[GW (G0W0 from PBE)] macedonite (PbTiO3): calculated minimum vertical band gap = 3.834 eV
[PBE+D3] LaLuO3 [Pnma], -1.5% uniaxial strain along [010]: calculated minimum vertical band gap = 4.641 eV; vs measured: unstrained LaLuO3 (perovskite, Pnma): optical gap 5.6 eV
[DFT-LDA] monoclinic GeSi5N8 [Pm], (001) biaxial strain, ε = +1.5%: calculated minimum vertical band gap = 3.849 eV
[r2SCAN meta-GGA] tetragonal Cs2HgO2 [I4/mmm]: calculated minimum vertical band gap = 2.507 eV
[HSEsol] hexagonal ScPbPBr2 [P-6m2], pressure: 4.5 GPa: calculated minimum vertical band gap = 1.260 eV
[HSE06@PBE] tetragonal Cd2HgTe3 [I-4m2], (001) biaxial strain, ε = -2.4% (remark: doubtful: the k-mesh, or the interpolation on it, may be too coarse): calculated minimum vertical band gap = 0.913 eV
[HSE06 hybrid DFT] cubic NaBr [Fm-3m], using the AgBr cell parameters: calculated minimum vertical band gap = 5.713 eV; vs measured: unstrained NaBr (Fm-3m): band gap 7.7 eV (single crystal)
[HSE06@PBE] Mg3CTe [Pm-3m], +2.4% biaxial strain in the (001) plane, other dimensions held: calculated minimum vertical band gap = 1.371 eV
[GLLB-SC] monoclinic HfGeSiN4 [Pm]: calculated minimum vertical band gap = 3.714 eV
[HSE06@PBE] La2MoO6 [P-31m]: calculated minimum vertical band gap = 3.451 eV; vs measured: La2MoO6 (I-42m): band gap 3.65 eV (powder, absorption edge from reflection spectrum)
[optB88-vdW] SiGe [P3m1]: calculated minimum vertical band gap = 0.650 eV
[PBE+D3(BJ)] hexagonal Rb3Cl2Br [P-6m2]: calculated minimum vertical band gap = 4.230 eV